According to r²SCAN+rVV10, Cu2PtTe6 in P-31m has an enthalpy of formation of -0.15 eV atom⁻¹.
According to r2SCAN, Mg2NbRh3 in P-3m1 has a calculated bandgap of 0.00 eV.
According to r2SCAN, YScS3 in Pnma, #62 has a shear modulus of 38.8 GPa, a tensile modulus of 100 GPa, a Poisson's coefficient ν of 0.29, a volumetric mass density of 3.59 g/cm³, a hydrostatic bulk modulus of 78.6 GPa and a universal anisotropy of 0.59. Experiment gives YScS3 (orthorhombic, Pna21) a density of 3.63 g/cm³ (single crystal, X-ray density).
According to r²SCAN shifted to the HSE06 gap, PbTi(PO4)2 in C2/c, #15 has a n∞ of 1.89, an ε∞ of 3.59, a real part of the complex refractive index at 589 nm of 1.94, a long-wavelength Δn of 0.067, a Δn at 589 nm of 0.077 and an Abbe's number of 25.
At the r²SCAN+U level, Lu2CuB4O10 in P2_1/c, #14 shows a mean Lu Bader volume of 11.5 Å³, a mean Cu Bader volume of 8.8 Å³, a mean B Bader volume of 1.2 Å³ and a mean O Bader volume of 11.4 Å³.
According to r2SCAN, La2ZrAu3Al4 in P-4m2 has a lanthanum 5d density of states at the Fermi energy per eV per lanthanum atom of 0.69, a lanthanum 4f density of states at the Fermi energy per eV per lanthanum atom of 0.090, a zirconium 4d density of states at the Fermi energy per eV per zirconium atom of 1.20, a gold 5d density of states at the Fermi energy per eV per gold atom of 0.11 and an aluminum 3p density of states at the Fermi energy per eV per aluminum atom of 0.45.
According to r2SCAN, ScPdAg in Cmcm, #63 has a scandium 3d density of states at the Fermi energy per eV per scandium atom of 0.75, a palladium 4d density of states at the Fermi energy per eV per palladium atom of 0.088 and a silver 4d density of states at the Fermi energy per eV per silver atom of 0.037.
At the r2SCAN level, CaScFe2Si2C in Cm, #8 shows a net magnetization of 0.02 μ_B/atom.
According to r²SCAN + spin-orbit coupling, CaCo2In5 in Immm has a Co orbital moment for magnetization along [0 1 −0.43] of 0.120 μ_B and a mL(Co) with spins along the a direction of 0.100 μ_B.
At the r2SCAN level, Y3Cu2Au in P4/mmm shows an electric field gradient Vzz at Cu of 0.50 ×10²¹ V/m², an asymmetry parameter of the electric field gradient at Cu of 0.00, an abs(CQ) for Cu of 2.68 MHz and a max. NQR freq. (Cu) of 1.34 MHz.
At the r2SCAN level, Mg2HfPd3 in Cmmm, #65 shows an unscreened plasma frequency of 5.29 eV, a Fermi-surface rms average of vF of 6.65 ×10⁵ m/s, a bulk resistivity × electron mean free path of 12.7 ×10⁻¹⁶ Ω m², a lowest plasma frequency ωp of 3.65 eV, a maximum plasma energy ħω_p of 6.38 eV and an electrical resistivity times electron mean free path (ρ·λ) for transport along the best axis of 9.10 ×10⁻¹⁶ Ω m².
At the r2SCAN level, CeNi2Ge2 in I4/mmm, #139 shows a λ at the reflectance dip of 500 nm and a R_min at the reflectivity dip of 35 %.
At the r2SCAN level, Zr6TiAs2 in P-62m, #189 shows an interband contribution to ε2 at 3 eV of 13 and an interband contribution to ε2 at 5 eV of 12.
At the r2SCAN level, MgAuZn11 in C2/m shows a gold 5d density of states at the Fermi energy per eV per gold atom of 0.063 and a zinc 3d density of states at the Fermi energy per eV per zinc atom of 0.007.
At the r²SCAN+U+rVV10 level, Rb3V2Cl9 in P63/mmc shows a cell volume per atom of 26.2 Å3/atom.
At the HSE06 level, SrCuSeF in P4/nmm, #129 shows a calculated lowest direct bandgap of 2.49 eV and a calculated SOC-corrected band gap of 2.45 eV. When SrCuSeF (P4/nmm) is measured, the optical gap is 2.8 eV (at an unstated temperature, by optical transmission, on a film).